YZr2N3 (space group I4/mmm, #139), +0.5% biaxial strain in the (001) plane by PBEsol -> lowest optical phonon at the zone centre (negative if imaginary) 176.9 cm⁻¹
Ti4Pt4Sn3Si (space group P-43m, #215) by PBEsol -> hole mass (harmonic mean over directions) 0.724 m_e, shear modulus (Hill average) 64.22 GPa, Young's modulus (Hill average) 169.7 GPa, highest zone-centre vibration of the computed cell 318.2 cm⁻¹, energy of mixing from TiPtSn and TiPtSi in the F-43m structure 12.32 meV/atom, Poisson's ratio (Hill average) 0.321
Ta2MoAsP2 (space group Amm2, #38) by r2SCAN+SOC -> density of states within about 0.2 eV of the Fermi level 0.445 states/eV per atom
Cd2HgSe3 (space group Cc, #9) by r²SCAN -> formation energy -0.59 eV per atom
SrCuInSe3 (space group P21/m, #11) by PET-OMAD-S+D3(BJ) (machine-learned potential) -> lowest optical phonon at the zone centre (negative if imaginary) 41.25 cm⁻¹, mean lattice thermal conductivity at 300 K 1.633 W/(m K), mean lattice thermal conductivity at 300 K with a single isotope of each element 1.638 W/(m K)
Cs2Sn2Cl5I (space group Amm2, #38), -1% biaxial strain in the (001) plane by HSE06 -> calculated band gap 1.89 eV
MoIrSi (space group Imma, #74) by PBEsol -> formation energy -0.35 eV per atom
scheelite-type CaMoO4 (space group I41/a) by TASK -> calculated band gap 4.13 eV; vs observed: band gap = 4.76 eV (single crystal, optical absorption edge)
rock-salt SrO by r2SCAN+D3(BJ) (remark: without LO-TO splitting) -> highest zone-center phonon 221 cm⁻¹; vs observed: highest zone-centre phonon = 224 cm⁻¹
CsCaCl3 (space group P4/mbm) by HSE06 -> calculated band gap 6.78 eV
wurtzite CdS (space group P63mc), +4.5% biaxial strain in the (0001) plane, other dimensions held by PBEsol -> energy relative to the unstrained cell 38.30 meV/atom, mean in-plane stress, positive in tension 5.141 GPa
MgCd2HgTe4 (space group P2/m, #10) by HSE06 -> calculated band gap 0.00 eV
BaCu2SiSe2Te2 (space group C2) by PBEsol -> volume 26.3 Å³ per atom
WPt3 (space group Pm-3m, #221) by HSE06 -> density of states within about 0.2 eV of the Fermi level 1.263 states/eV per atom, mean Fermi velocity 3.262 10⁵ m/s
Sc2Al2AsS3 (space group Imm2, #44) by LDA -> volume 17.2 Å³ per atom
In4P2AsSb (space group P3m1), -3% biaxial strain in the (0001) plane by r2SCANh+SOC -> calculated smallest direct gap 0.474 eV, energy relative to the unstrained cell 21.43 meV/atom, mean in-plane stress, positive in tension -4.171 GPa
Si2GeSn (space group R3m), +2.4% biaxial strain in the (0001) plane by AM05 -> density of states within about 0.2 eV of the Fermi level 0.035 states/eV per atom
Li4RaSb2 (space group R-3m, #166), -1% biaxial strain in the (0001) plane by HSEsol -> lowest optical phonon at the zone centre (negative if imaginary) 61.92 cm⁻¹
Rb3LaI6 (space group C2/m, #12) by HSE06 -> calculated smallest direct gap 4.549 eV
RbRaF6 (space group Pm-3, #200), +1% uniaxial strain along [001] by PBEsol (remark: without LO-TO splitting) -> highest zone-center phonon 333 cm⁻¹
TiSiC2 (space group P-4m2, #115) by r²SCAN -> lattice constant a 3.190 Å, lattice constant c 4.619 Å, density 3.531 g/cm³, mean distance to the nearest neighbour 1.942 Å, shortest distance from Si to its first shell of neighbours 1.913 Å, longest distance from Si to its first shell of neighbours 1.913 Å
half-Heusler TaFeSb (space group F-43m, #216) by LDA -> volume 16.5 Å³ per atom
KRbIn2As2O (space group Cm), +2.25% shear strain between [010] and [100] by PET-MAD-S 1.6 (machine-learned potential) -> energy relative to the unstrained cell 0.809 meV/atom, shear stress 0.428 GPa
Zr2NiS4 (space group Cm, #8) by HSE06 -> lattice constant a 13.24 Å, lattice constant b 3.678 Å, lattice constant c 6.294 Å, density 4.547 g/cm³, mean distance to the nearest neighbour 2.358 Å, β of the conventional cell 118.3 °
Pb4SnS4Se (space group R-3m, #166), +2% biaxial strain in the (0001) plane by PBEsol (remark: without LO-TO splitting) -> highest zone-center phonon 222 cm⁻¹
AgCuCdSnSeS3 (space group P1, #1), -3% biaxial strain in the (010) plane by MVS -> calculated band gap 0.86 eV
SrPdIn (space group C2/m, #12) by HSE06 -> calculated band gap 0.00 eV
RbNaS (space group F-43m, #216) by PBEsol -> static dielectric constant 8.3
Ta3W4Mo (space group Pmm2, #25) by PET-OMAD-S (machine-learned potential) -> formation energy 0.07 eV per atom
Ag4Pd4Ge (space group I4/mmm, #139), on the lattice of Cu4Ag4Ge by PBEsol (remark: without LO-TO splitting) -> highest zone-center phonon 221 cm⁻¹
Mg5Se2STe2 (space group Cm, #8) by HSE06 (remark: doubtful: it includes the strain energy of another functional's geometry) -> energy of mixing from Mg5Se3Te2 and Mg5S3Te2 in the Imm2 structure 1.632 meV/atom
Al5As2Sb3 (space group R3m, #160) by PET-OMAD-S (machine-learned potential) -> shear modulus (Hill average) 29.87 GPa, Young's modulus (Hill average) 76.00 GPa, elastic constant C11 100.3 GPa, elastic constant C12 35.14 GPa, elastic constant C13 29.98 GPa, elastic constant C33 109.4 GPa